First-principles data

We ran WC on Sr<sub>2</sub>HfGeO<sub>6</sub> (space group Fm-3m) and found that its calculated smallest direct gap is 4.525 eV.
We ran DFT-PBE on FeNiGe<sub>2</sub>O<sub>6</sub> (space group R-3) (remark: not the ground state) and found that its largest single-site spin moment (m<sub>max</sub>) is 3.680 μ_B.
When GaB<sub>2</sub>N<sub>2</sub>Sb (space group Cm) (in the AlB<sub>2</sub>N<sub>2</sub>Sb lattice) is calculated with DFT-r2SCAN (remark: doubtful), the DOS within ~0.2 eV of E<sub>F</sub> is 0.131 states/eV per atom.
When lithium zinc thiophosphate (space group I-4) (-4.5% biaxial strain parallel to (001), zero out-of-plane strain) is calculated with PBE0@PBE, the calculated smallest direct gap is 4.768 eV.
When SrCa2CO (space group P3m1) is calculated with SevenNet-l3i5 (machine-learned potential), the minimum optical phonon frequency ω<sub>min</sub> at the Γ point (imaginary modes negative) is 72.40 cm^-1.
When Sr<sub>2</sub>ZrSnO<sub>6</sub> (space group P4/mmm) is calculated with DFT-PBE (remark: doubtful), the directionally averaged hole effective mass (harmonic mean) is 1.335 m_e.
We ran GFN1-xTB (tight binding) on Cu2HgCl4 (space group I-42m) (remark: doubtful: it relaxed to a cell whose proportions differ from the given one's by over 8%) and found that its stiffness matrix element C13 is 14.57 GPa, its stiffness matrix element C33 is 27.55 GPa, its stiffness matrix element C44 is 8.42 GPa and its Poisson's ratio (Voigt–Reuss–Hill average) is 0.324.
When AgAuB4C4 (space group P2/m) is calculated with DFT-PBE, the average distance from the Au site to its 2 nearest neighbors is 2.194 angstrom.
When Ni<sub>4</sub>AgAuSn<sub>2</sub> (space group P4/mmm) (+1.5% (001) biaxial strain) is calculated with DFT-PBE, the a is 4.440 angstrom, the unit-cell edge length c is 6.058 angstrom, the density is 10.80 g/cm3, the mean nearest-neighbour distance is 2.685 angstrom, the shortest Ni–neighbor distance in the first coordination shell is 2.683 angstrom and the d<sub>max</sub> from Ni to its first coordination shell is 2.692 angstrom.
We ran PET-OMat-S (machine-learned potential) on CoPt<sub>2</sub>Cu<sub>2</sub> (space group R3m) and found that its Hill shear modulus is 75.56 GPa, its Young's modulus E in the Hill approximation is 199.9 GPa, its stiffness matrix element C11 is 332.2 GPa, its stiffness matrix element C12 is 134.3 GPa, its stiffness matrix element C13 is 115.9 GPa and its stiffness matrix element C33 is 301.1 GPa.
When gallium niobate (space group Cmmm) (+1% (001) biaxial strain) is calculated with DFT-PBE, the a is 6.612 angstrom, the cell length b is 6.868 angstrom, the unit-cell edge length c is 3.024 angstrom, the density is 5.481 g/cm3, the mean nearest-neighbour distance is 1.996 angstrom and the shortest O–neighbor distance in the first coordination shell is 1.994 angstrom.
When HfNbC<sub>2</sub> (space group P4/mmm) (+4.5% (001) biaxial strain) is calculated with DFT-r2SCAN, the minimum optical phonon frequency ω<sub>min</sub> at the Γ point (imaginary modes negative) is 150.1 cm^-1.
When Cs4BiVCl12 (space group R-3m) is calculated with DFT-PBE (remark: doubtful), the DOS within ~0.4 eV of E<sub>F</sub> is 0.372 states/eV per atom.
We ran revPBE on scandium tantalate (space group P-4m2) (remark: doubtful) and found that its conduction-band effective mass is 0.68 m_e.
We ran rev-vdW-DF2 on MoCrS<sub>2</sub>Se<sub>2</sub> (space group P3m1) (-1.2% (0001) biaxial strain) and found that its strain energy per atom is 3.927 meV/atom and its average in-plane stress (σ<sub>xx</sub> + σ<sub>yy</sub>)/2 (tensile > 0) is -2.820 GPa.
We ran DFT-PBEsol on MoAl2B2 (space group Imm2) and found that its atomic volume is 12.4 Å³ per atom.
We ran DFT-PBE on MoSiC<sub>2</sub> (space group P6<sub>3</sub>mc) (6 GPa) and found that its a is 3.083 angstrom, its unit-cell edge length c is 11.10 angstrom, its density is 5.381 g/cm3 and its mean nearest-neighbour distance is 1.919 angstrom.
Experimentally, unstrained GaN (P63mc) has a band gap of 3.45 eV (298 K, direct). We ran GW (G0W0@PBE) on gallium nitride (+1% uniaxial deformation along [1-100]) and found that its calculated E<sub>gap</sub> is 2.47 eV.
When BaSb2 (space group P21/m) (+3% biaxial strain in the (001) plane) is calculated with DFT-r2SCAN, the calculated E<sub>gap</sub> is 0.00 eV.
We ran DFT-PBEsol on ordered CGe<sub>0.5</sub>Si<sub>0.5</sub> (space group C2/m) (6 GPa) and found that its atomic volume is 10.7 Å³ per atom.
In the lab, Cd0.2Zn0.8S (alloy, F-43m) shows a band gap of 3.25 eV (film, 190 nm, optical absorption). When ordered Cd<sub>0.2</sub>Zn<sub>0.8</sub>S (space group R3m) is calculated with PBE0, the calculated E<sub>gap</sub> is 3.41 eV.
When titanium monosilicide (space group Cmmm) (-3% (001) biaxial strain) is calculated with DFT-PBE, the DOS within ~0.2 eV of E<sub>F</sub> is 0.533 states/eV per atom, the strain energy per atom is 16.87 meV/atom and the average in-plane stress (σ<sub>xx</sub> + σ<sub>yy</sub>)/2 (tensile > 0) is -6.495 GPa.
When SnSi7 (space group Pm) (-1% biaxial strain in the (001) plane) is calculated with GFN1-xTB (tight binding), the atomic volume is 22.7 Å³ per atom.
When BaPt<sub>2</sub>Se<sub>3</sub> (space group P4<sub>1</sub>2<sub>1</sub>2) is calculated with SevenNet-l3i5 (machine-learned potential), the minimum optical phonon frequency ω<sub>min</sub> at the Γ point (imaginary modes negative) is 19.48 cm^-1.
We ran TPSS on GaSiTaO<sub>6</sub> (space group P4<sub>2</sub>nm) (7.5 GPa) and found that its directionally averaged hole effective mass (harmonic mean) is 1.631 m_e.
We ran PW91 on Re<sub>3</sub>Co<sub>5</sub> (space group Pmm2) and found that its net magnetization is 0.62 μ_B/atom.
When InBiSe<sub>2</sub> (space group R-3m) is calculated with DFT-PBEsol, the calculated E<sub>gap</sub> is 0.00 eV.
We ran MACE-MPA-0 (machine-learned potential) on TaMoO<sub>4</sub> (space group Cmmm) and found that its atomic volume is 12.5 Å³ per atom.
We ran WC on ordered Cd<sub>0.5</sub>Hg<sub>0.5</sub>S<sub>0.5</sub>Se<sub>0.5</sub> (space group R3m) (-4.5% (0001) biaxial strain) and found that its calculated E<sub>gap</sub> is 0.00 eV.
When Ga<sub>2</sub>AlN<sub>2</sub>Sb (space group P3m1) is calculated with DFT-r2SCAN (remark: doubtful), the DOS within ~0.2 eV of E<sub>F</sub> is 0.223 states/eV per atom.
When GaAs (F-43m) is measured, the volume is 22.59 Å³/atom (diffraction). When SC16 GaAs (space group Pa-3) is calculated with PBEsol+D3(BJ), the atomic volume is 20.5 Å³ per atom.
We ran DFT-PBEsol on a sheet of Zr2VWTe8 (remark: not the ground state; doubtful) and found that its net magnetization is 0.16 μ_B/atom.